crystal  space group  system  lab value  theory  V/N [Å³ per atom]
BaSc2HfO6  P4/mmm  -  -  DFT (PBEsol)  13
orthorhombic TiMoPtSi<sub>3</sub>  Amm2, orthorhombic  uniaxial [001] strain of +1.2%  -  DFT (PBEsol)  14
Zr3C2N  Immm  -  -  PET-OMAD-S (machine-learned potential)  12
monoclinic ScOF  P2<sub>1</sub>/c, monoclinic  ε<sub>biax</sub> = -1% in the (001) plane  unstrained ScOF (P21/c): volume 11.46 Å³/atom (diffraction)  DFT (r2SCAN)  11
rhombohedral BaPb<sub>2</sub>P<sub>2</sub>O<sub>8</sub>  R3m, rhombohedral  -  -  DFT (LDA)  13
rhombohedral RbErS<sub>2</sub>  R-3m, rhombohedral  uniaxial [1-100] strain of +1%  unstrained RbErS2 (R-3m): volume 26.67 Å³/atom (293 K, diffraction)  SevenNet-0 (machine-learned potential)  27
hexagonal Ta<sub>6</sub>Sn<sub>2</sub>As  P-62m, hexagonal  -  -  DFT (r2SCAN)  18
tetragonal V<sub>2</sub>Al  I4/mmm, tetragonal  -  -  OFR2  14
tetragonal FeZrF<sub>6</sub>  P4/mmm, tetragonal  P4/mmm ordering, 67% unlike pairs  -  PET-OMat-S (machine-learned potential)  18
monoclinic VPtTe<sub>4</sub>  P2/m, monoclinic  -  -  rev-vdW-DF2  26
tetragonal SrInAlSe<sub>4</sub>  P4/nbm, tetragonal  -  -  DFT (PBEsol)  28
hexagonal Cd<sub>4</sub>IrAuIn<sub>2</sub>  P-6m2, hexagonal  -  -  mBEEF  21